compound & space group & case & method & remark & result & lab value \\
\hline
tetragonal TaFeSn$_2$O$_6$ & P4/mmm & - & PBE & not the ground state & DOS near E$_F$ (about ±0.2 eV) 0.299 states/eV per atom; DOS spin polarization near E$_F$ -47.62 %; maximum spin magnetic moment on a single atom 3.409 μ_B & - \\
monoclinic VMnNP & Cc & under biaxial strain of -1.6% in the (001) plane & LDA & - & energy relative to the unstrained structure 4.390 meV atom⁻¹; ⟨σ$_∥$⟩ (tension positive) -4.036 GPa & - \\
rhombohedral Mg$_2$PbI$_6$ & R3m & - & LDA & - & calculated energy gap 2.28 eV & - \\
A15 PtTi$_3$ & - & uniaxially strained by -1.5% along [111] & MEAM (force field) & - & volume 16.4 Å^3/atom & unstrained PtTi3 (Pm-3n): volume 15.91 Å³/atom (diffraction) \\
hexagonal MoWSe$_4$ & P-6m2 & under biaxial strain of +0.75% in the (0001) plane & GFN1-xTB (tight binding) & - & calculated energy gap 0.97 eV & Mo0.5W0.5Se2 (monolayer, P63/mmc): optical gap 1.57 eV (monolayer, 300 K, photoluminescence) \\
tetragonal GaBaLiP$_2$ & I-4m2 & +2% uniaxial deformation along [001], cell otherwise fixed & PBE+D3 & - & effective mass of electrons 0.34 m_0 & - \\
zinc-blende CdS & F-43m & under biaxial strain of -1.5% in the (001) plane & LDA & - & calculated lowest direct bandgap 0.883 eV & unstrained CdS (sphalerite, F-43m): band gap 2.42 eV (298 K) \\
trigonal Mo$_2$W & P-3m1 & under biaxial strain of -1% in the (0001) plane & r2SCAN & - & relative change in the (0001) interplanar spacing 0.935 % & - \\
tetragonal Hf$_4$CaSrSn$_2$O$_{12}$ & I4/mmm & - & MACE-MPA-0 (machine-learned potential) & without LO-TO splitting & highest-frequency Γ mode without LO–TO splitting 799 cm-1 & - \\
hexagonal ZnSiN$_2$ & P-6m2 & at a pressure of 4 GPa & TPSS & - & DOS near E$_F$ (about ±0.2 eV) 0.360 states/eV per atom; mean Fermi speed 3.608 10⁵ m/s & - \\
SnZrO3 & R3m & -0.5% biaxial strain in the (0001) plane & PBE+D3(BJ)-ATM & without LO-TO splitting & highest-frequency Γ mode without LO–TO splitting 582 cm-1 & - \\
monoclinic SnZrMg$_4$O$_8$ & P2/m & under biaxial strain of +1.5% in the (001) plane & PBEsol & - & effective mass of electrons 0.40 m_0 & - \\
In3GaSb4 & Amm2 & - & PBE & without LO-TO splitting & highest-frequency Γ mode without LO–TO splitting 169 cm-1 & - \\
trigonal Mo$_2$SSe$_3$ & P3m1 & under biaxial strain of -1.5% in the (0001) plane & GFN1-xTB (tight binding) & doubtful: it relaxed to a cell whose proportions differ from the given one's by over 8% & energy relative to the unstrained structure 4.713 meV atom⁻¹; ⟨σ$_∥$⟩ (tension positive) -2.579 GPa & - \\
monoclinic ZnMgO$_2$ & Cm & at a pressure of 6 GPa & r2SCAN & - & a 11.52 Å; unit-cell parameter b 3.230 Å; c-axis length 5.549 Å; mass density 4.449 g/cm^3; average nearest-neighbor distance 1.938 Å; shortest center-to-vertex distance in the Mg coordination polyhedron 1.931 Å & - \\
monoclinic WSSe & Cm & under biaxial strain of -1.6% in the (100) plane & LDA & doubtful & effective mass of electrons 0.44 m_0 & - \\
tetragonal LuOI & P4/nmm & under biaxial strain of -1% in the (001) plane & PBE+D3(BJ) & - & relative change in the (001) interplanar spacing 0.697 % & - \\
monoclinic Ru$_2$TiCrO$_8$ & P2/m & - & PBEsol & doubtful & volume 10.0 Å^3/atom & - \\
ScCu & Pm-3m & on the lattice of ScAg & PBE & - & bulk modulus K 42 GPa & - \\
monoclinic AlGaInP$_3$ & Cm & (100)-plane biaxial strain: +1.6%, cell clamped out of plane & r2SCAN & doubtful & effective mass of electrons 0.26 m_0 & - \\
GeSi2 & C2/m & +3% biaxial strain in the (001) plane & PBEsol & without LO-TO splitting & highest-frequency Γ mode without LO–TO splitting 473 cm-1 & - \\
trigonal MoNbSe$_3$Te & P3m1 & - & PBE+D3(BJ) & - & DOS near E$_F$ (about ±0.2 eV) 0.677 states/eV per atom & - \\
rhombohedral AlInZn$_3$O$_6$ & R3m & - & SCAN & doubtful: it includes the strain energy of another functional's geometry & formation enthalpy -1.85 eV per atom & - \\
cubic MoSrO$_3$ & - & - & PBEsol & - & mass density 6.218 g/cm^3; average nearest-neighbor distance 2.141 Å; a 3.955 Å; Sr-site bond length averaged over the 12 nearest neighbours 2.796 Å & density 6.12 g/cm³ (perovskite, from unit-cell volume), a = 3.976 Å (cubic perovskite) \\